When ZrNbGe in P4/nmm is calculated with HSE12, the average DOS within approximately ±0.2 eV of the Fermi level is 0.290 states/eV per atom.
We ran r²SCAN on Rh10SnGe5 in Pm (ε_biax = +3% in the (001) plane) and found that its a is 5.703 angstrom, its cell parameter along the b axis is 4.114 angstrom, its c-axis length is 10.08 angstrom, its crystallographic density Dx is 10.61 g cm⁻³, its mean nearest-neighbour (NN) spacing is 2.451 angstrom and its shortest Sn–X distance (X in the first shell) is 2.661 angstrom.
When ScSe in P63/mmc is calculated with rev-vdW-DF2, the average DOS within approximately ±0.2 eV of the Fermi level is 0.706 states/eV per atom and the mean magnitude of the group velocity on the Fermi surface is 3.198 10⁵ m/s.
When unstrained CaMoO4 (I41/a) is measured, the band gap is 4.76 eV (single crystal, optical absorption edge). We ran r²SCAN on scheelite-type CaMoO4 (ε_biax = +0.8% in the (100) plane) and found that its calculated minimum direct band gap is 3.759 eV.
We ran HSE06 on Ba6MoWO12 in R-3 (+2% biaxial strain in (10-10), no Poisson relaxation) and found that its mean nearest-neighbour (NN) spacing is 2.155 angstrom, its shortest Ba–X distance (X in the first shell) is 2.640 angstrom and its first-shell Ba bond distance (max.) is 2.848 angstrom.
When hexagonal Cr2N is calculated with OFR2, the average DOS within approximately ±0.2 eV of the Fermi level is 1.059 states/eV per atom.
When BiSeI in P21/m (ε_biax = -0.5% in the (100) plane) is calculated with LAK, the effective mass of electrons is 0.27 m_0.
When Mn2P in P63/mmc is calculated with revTPSS (remark: doubtful: it relaxed to a cell whose proportions differ from the given one's by over 8%), the average DOS within approximately ±0.2 eV of the Fermi level is 0.818 states/eV per atom.